## MoCrN2 (space group P6_3/mmc)
LAK results
remark: doubtful
N(E) within ~0.2 eV of EF: 0.623 states/eV per atom

## Mo2WZrN4 (space group P2/m), under uniaxial strain of +3% in the [010] direction, other dimensions fixed
RPBE results
N(E) within ~0.2 eV of EF: 0.475 states/eV per atom

## ThSbTe (space group P4/nmm), +2% biaxial strain parallel to (100), zero out-of-plane strain
r2SCAN results
average nearest-neighbor distance: 3.274 Å
distance from tellurium to the closest atom in its first coordination shell: 3.341 Å
longest Te–X distance (X = first-shell neighbor): 3.460 Å

## CaC2-type YC2, ε_biax = +1% in the (100) plane
PBE results
c lattice constant: 6.253 Å
crystal density: 4.417 g/cm3
average nearest-neighbor distance: 1.694 Å
distance from carbon to the closest atom in its first coordination shell: 1.304 Å
longest C–X distance (X = first-shell neighbor): 1.304 Å
out-of-plane strain normal to (100): -0.580 %
experimental value: unstrained YC2 (CaC2 type, I4/mmm): density 4.528 g/cm³; unstrained YC2 (I4/mmm): a = 3.664, c = 6.169 Å (diffraction)

## SnAuAg2 (space group P3m1), at p = 8 GPa
PBEsol results
computed Eg: 0.00 eV

## Fe3Co3S8 (space group R-3m), +3% biaxial strain in the (0001) plane, other dimensions held
PBE results
remark: doubtful
computed Eg: 0.00 eV

## YInGaN3 (space group Imm2)
HSE06@PBE results
computed minimum direct band gap: 1.490 eV

## AlGa2P3 (space group P3m1), +2.4% biaxial strain parallel to (0001), zero out-of-plane strain
PBE0@PBE results
computed minimum direct band gap: 2.782 eV